DFT results

DFT (r2SCAN) predicts that Mn2Pd9Ru (P-3m1) has a calculated band gap of 0.00 eV.
r2SCAN+U predicts that F8MoTl (I-4m2) has a density of 6.10 g/cm³.
G0W0 from HSE06 predicts that Al4CN3OSc (R3m) (start: HSE06) has a least direct gap by G0W0 from HSE06 of 4.01 eV and an excess of the least direct gap over the band gap by G0W0 from HSE06 of 1.19 eV.
DFT (r2SCAN) predicts that Co3NbPt4 (P4/mmm) has a calculated band gap of 0.00 eV.
hybrid DFT (HSE06) predicts that AgP2RhSe6 (P-31c) has a calculated least direct gap of 1.54 eV.
r2SCAN+U gives CoFO (Pmn2_1) a largest atomic moment of 2.82 μB, a magnetisation of 0.00 T and a lead of parallel spins over the best other order of -233 meV per magnetic atom.
DFT (r2SCAN) predicts that NaAlS2 (I-42d) has a formation energy of -1.43 eV/atom.
r2SCAN+rVV10 gives MgMn2O6Pb (R-3) a bulk modulus of 60 GPa.
hybrid DFT (HSE06) predicts that CuHfOP (P4/nmm) has a formation energy of -1.71 eV/atom.
DFT (r2SCAN) gives H2NaP (P2_1/m) a formation energy of -0.26 eV/atom.
DFT (PBE) predicts that CsCl-type LaZn (Pm-3m) has a bulk modulus of 47 GPa.
DFT (PBE) predicts that Ta7N9 (P-6) has a volume of 10.6 Å³/atom.
hybrid DFT (HSE06) predicts that Be2H5K (C2/c) has a formation energy of -0.21 eV/atom.
DFT (PBE) predicts that BaMnSb2 (I4/mmm) has a largest atomic moment of 3.78 μB, a magnetisation of 0.00 T, a size of the spin polarisation at Fermi level of 0.0 % and a lead of parallel spins over the best other order of -366 meV per magnetic atom. As measured, it has an ordered moment of 3.95 μB (for Mn, at 4 K, by neutron diffraction, on a single crystal).
DFT (r2SCAN) predicts that ThPtGe (P63/mmc) has a density of 12.66 g/cm³, an energy above competing phases of 12 meV/atom, a cohesive energy of 6.36 eV/atom and a states at Fermi level of 0.40 per eV per atom.
DFT (r2SCAN) gives AuCs2Sn (P-4m2) a net magnetic moment of 0.00 μB/atom.